Calculated properties

Task: estimate the r2SCAN meta-GGA result for TiZrTa2Si4 (space group Pm).
Answer: Ta-site bond length averaged over the 7 nearest neighbours 2.669 Å

Task: estimate the MACE-MPA-0 (machine-learned potential) result for 4H-Ag (space group P63/mmc) (-3% uniaxial strain along [0001], other dimensions held).
Answer: total energy per atom referenced to zero strain 7.740 meV atom⁻¹ and tension-positive uniaxial stress -4.822 GPa

Task: estimate the rVV10 result for C10H12N2O8Te2 (space group P-1) (remark: without LO-TO splitting).
Answer: top zone-centre optical mode 3143 1/cm

Task: estimate the MACE-MPA-0 (machine-learned potential) result for Zn17Ce2 (space group R-3m).
Answer: cell volume per atom 16.4 Å³/atom
Measurements on it find a volume of 16.68 Å³/atom (diffraction).

Task: estimate the PBEsol+DMFT result for Ta3Mo4 (space group R3m).
Answer: largest persistent d-electron local moment in the paramagnet 0.060 μ_B, largest equal-time local magnetic moment of any d shell 1.765 μ_B and quasiparticle mass enhancement factor m*/m_b 1.049

Task: estimate the PET-OMat-S (machine-learned potential) result for Cu4ScP2 (space group P4_2/mnm).
Answer: wavenumber of the lowest-lying optical phonon at the Brillouin zone centre (negative if imaginary) 90.54 1/cm

Task: estimate the GGA-PBEsol result for Zn3BeTeS3 (space group Ima2).
Answer: formation energy -0.69 eV per atom

Q: What does PET-OMat-S (machine-learned potential) give for FeCoAs (space group F-43m) (remark: doubtful: the cell is unstable against strain in DFT)?
A: The Voigt–Reuss–Hill shear modulus is 49.96 GPa, the Hill-averaged Young's modulus is 134.2 GPa, the elastic tensor component C11 is 213.3 GPa, the elastic tensor component C12 is 107.5 GPa, the elastic tensor component C44 is 48.10 GPa and the Poisson's ratio from the Hill-averaged bulk and shear moduli is 0.343.

Task: estimate the DSH result for AlInP2 (space group P3m1) (on the lattice of InAlAs2).
Answer: calculated minimum direct band gap 1.787 eV
In the lab, Al0.5In0.5P (alloy, F-43m) shows a smallest direct gap of 2.61 eV (film, 6e+17 carriers per cm³, p-type cladding layer in laser structure, photoreflectance).

Q: What does PBEsol+SOC give for Sr2CoGe (space group R3m) (+1% uniaxial strain along [0001])?
A: The calculated band gap is 0.00 eV.

Q: What does GGA-PBEsol give for Pb3Sn3S4Se2 (space group C2/m)?
A: The cell volume per atom is 25.5 Å³/atom.

Q: What does HSE06+D3 give for C6H5PO3 (space group P2_1/m) (at 1 GPa)?
A: The calculated band gap is 3.48 eV.

Task: estimate the HSE06 hybrid DFT result for Ti2SiCrC4 (space group P3m1).
Answer: calculated band gap 0.31 eV

Task: estimate the GGA-PBEsol result for AlAgBaF6 (space group P312).
Answer: formation energy -3.04 eV per atom

Task: estimate the GGA-PBEsol result for TiWCo9Cu (space group R3m) (remark: without LO-TO splitting).
Answer: top zone-centre optical mode 292 1/cm

Task: estimate the HSE12s result for wilkmanite (trinickel tetraselenide) (space group C2/m).
Answer: calculated band gap 0.00 eV
Measurements on it find a band gap of 0 eV (metallic, no gap).

Q: What does GLLB-SC give for SnBi4S7 (space group P-3m1)?
A: The calculated band gap is 1.38 eV.

Q: What does r2SCAN meta-GGA give for TlAu6La2 (space group P-3m1)?
A: The bulk modulus B_0 is 89 GPa.

Task: estimate the WC result for HgCd2S2Te (space group Cm).
Answer: calculated minimum direct band gap 0.184 eV

Q: What does GGA-PBEsol give for HfFeCo4 (space group F-43m)?
A: The electronic DOS in a window of about ±0.2 eV centered on the Fermi energy is 1.093 states/eV per atom, the spin polarisation near the Fermi level is -62.39 % and the maximum local spin moment is 2.768 μ_B.

Task: estimate the r2SCAN meta-GGA result for W3Zr2Nb3 (space group Immm) (+2.4% shear strain between [100] and [001]).
Answer: nearest-neighbor distance averaged over all atoms 2.725 Å, shortest bond length from W to its first coordination sphere 2.699 Å and longest W bond length in the first coordination shell 3.535 Å

Task: estimate the r2SCAN+rVV10+SOC result for C14H24Sn2 (space group C2/m) (remark: doubtful).
Answer: harmonic average of the effective mass of holes over crystal directions 2.880 m_0

Q: What does MS2 give for t-hafnium dioxide (+3% shear strain between [001] and [110])?
A: The calculated band gap is 4.96 eV.
In experiments on unstrained HfO2 (monoclinic, P21/c), the band gap is 5.8 eV.

Task: estimate the PET-OMat-S (machine-learned potential) result for CuAg8 (space group C2/m) (+1.5% biaxial strain in the (100) plane).
Answer: cell volume per atom 17.4 Å³/atom